Sc2TiN3 (space group #65) by r²SCAN+D3(BJ) → density of states N(E) averaged over approximately EF ± 0.4 eV 0.212 states/eV per atom
sinoite (Si2N2O), applied [100]–[010] shear of +1.2% by LAK → harmonic mean of the directional hole effective masses 2.384 mₑ
Li2BaSiO4 (space group #121), (100) in-plane biaxial strain of +1% by PET-OMat-S (machine-learned potential) → atomic volume 12.9 A^3/atom; vs measured: unstrained Li2BaSiO4 (P63cm): volume 12.55 Å³/atom (298 K, diffraction)
Ga3Al2PSb4 (space group #160), ε_[11-20] = -3.6%, uniaxial by MACE-MPA-0 (machine-learned potential) → strain energy Es 8.228 meV/atom, uniaxial stress (tension positive) -2.576 GPa